{"compound": "SrHgBi", "space_group": "P63mc", "method": "r²SCAN", "cell volume per atom [Å^3/atom]": 33.3}
{"compound": "Tl4HfS4", "space_group": "I-4", "method": "GGA-PBE", "cell volume per atom [Å^3/atom]": 35.3, "lab value": "Tl4HfS4 (P-1): volume = 26.25 Å³/atom (296 K, diffraction)"}
{"compound": "LiYCu2As2", "space_group": "P-3m1", "method": "r²SCAN", "cell volume per atom [Å^3/atom]": 16.4}
{"compound": "CrGeNbO6", "space_group": "P42nm", "method": "r²SCAN+U", "cell volume per atom [Å^3/atom]": 10.4}
{"compound": "LiCuF6", "space_group": "R-3", "method": "r²SCAN", "cell volume per atom [Å^3/atom]": 10.9}
{"compound": "CsTeSe3", "space_group": "P21/c", "method": "r²SCAN+rVV10", "cell volume per atom [Å^3/atom]": 33.6}
{"compound": "OsBeSi", "space_group": "P4/nmm", "method": "r²SCAN", "cell volume per atom [Å^3/atom]": 11.6}
{"compound": "OsP4H4", "space_group": "C2/m", "method": "r²SCAN", "cell volume per atom [Å^3/atom]": 11.8}
{"compound": "LaMnSbO", "space_group": "P4/nmm", "method": "r²SCAN+rVV10", "cell volume per atom [Å^3/atom]": 21.3}
{"compound": "AlB2-type TaB2", "space_group": "P6/mmm", "system": "non-spin-polarized", "method": "GGA-PBE", "cell volume per atom [Å^3/atom]": 9.2, "lab value": "TaB2 (P6/mmm): volume = 8.93 Å³/atom (diffraction)"}
{"compound": "TlFe3TiO7", "space_group": "P312", "method": "r²SCAN+U", "cell volume per atom [Å^3/atom]": 13.5}
{"compound": "Cr3Ir4O14", "space_group": "P42/mnm", "method": "r²SCAN+U", "cell volume per atom [Å^3/atom]": 10.3}
{"compound": "Mn2FeO2(AsO4)", "space_group": "P-1", "method": "r²SCAN+U", "cell volume per atom [Å^3/atom]": 12.0}
{"compound": "LuCl3", "space_group": "P63/m", "system": "non-spin-polarized", "method": "r²SCAN+rVV10", "cell volume per atom [Å^3/atom]": 24.1}
{"compound": "YRh2B", "space_group": "P6222", "method": "r²SCAN", "cell volume per atom [Å^3/atom]": 15.4}
{"compound": "cubic YSn3", "method": "GGA-PBE", "cell volume per atom [Å^3/atom]": 26.4}
{"compound": "NbMoSi2N5", "space_group": "R3m", "method": "r²SCAN", "cell volume per atom [Å^3/atom]": 10.6}
{"compound": "black orthorhombic CsPbI3", "method": "r²SCAN+rVV10", "cell volume per atom [Å^3/atom]": 46.7, "lab value": "volume = 44.39 Å³/atom (293 K, diffraction)"}
{"compound": "FeCrF6", "space_group": "R-3", "method": "r²SCAN", "cell volume per atom [Å^3/atom]": 12.0}
{"compound": "CsSbAsF7", "space_group": "P21", "method": "r²SCAN+D3", "cell volume per atom [Å^3/atom]": 18.9}
{"compound": "KRa2Nb3O10", "space_group": "Cmc21", "method": "HSE", "cell volume per atom [Å^3/atom]": 15.8}
{"compound": "ZnMnS2", "space_group": "P-4m2", "method": "r²SCAN", "cell volume per atom [Å^3/atom]": 20.4}
{"compound": "BaRh5Sb3", "space_group": "Cmcm", "method": "r²SCAN", "cell volume per atom [Å^3/atom]": 20.5}
{"compound": "Sr3FeAlO7", "space_group": "I4mm", "method": "r²SCAN", "cell volume per atom [Å^3/atom]": 12.1}